formula & space group & system & method & remark & result & experiment \\
\hline
Ti$_3$C$_2$N & I4/mmm & constrained to the Zr$_3$C$_2$N lattice & LDA & - & mean density of states in a window of roughly ±0.2 eV centred on E$_F$ 0.355 states/eV per atom & - \\
BaCaCdS$_3$ & Cmcm & - & GGA-PBEsol & - & hole conductivity effective mass (directional harmonic mean) 0.551 m_0; ω$_{max}$(Γ) of the simulation cell 303.9 cm^-1 & - \\
monocalcium silicate & P2$_1$2$_1$2$_1$ & - & GGA-PBEsol & - & volume per atom 13.4 Å³/atom & CaSiO3 (P-1): volume = 13.26 Å³/atom (diffraction) \\
NbPd & Pmma & constrained to the VPd lattice & MACE-MPA-0 (machine-learned potential) & without LO-TO splitting & highest phonon wavenumber at q = 0 (without LO–TO splitting) 307 cm^-1 & - \\